With r2SCAN meta-GGA, we obtain for InBi (Fm-3m) an atomic volume of 30.7 A^3/atom. Measurements on InBi (P4/nmm) find a volume of 29.88 Å³/atom (diffraction).
With r2SCAN meta-GGA, we obtain for NaF2 (I4/mmm) (remark: the magnetic order is undecided) a largest atom-resolved magnetic moment of 0.49 μB, a magnetization of 0.32 T and an energy of the lowest non-ferromagnetic order relative to the ferromagnetic state of 1 meV per magnetic atom.